Simulation summary

formula  symmetry  system  method  result  expt.
orthorhombic C₆H₂Br₂N₂O  P2₁2₁2₁  -  OFR2  theoretical minimum vertical band gap 2.181 eV  -
tetragonal platinum(II) sulfide  P4₂/m  +1.5% shear strain between [100] and [001]  HSE  theoretical minimum vertical band gap 1.369 eV; strain energy 0.603 meV per atom; shear stress component 0.755 GPa  unstrained PtS (P42/mmc): optical gap = 1.4 eV (at an unstated temperature, by diffuse reflectance)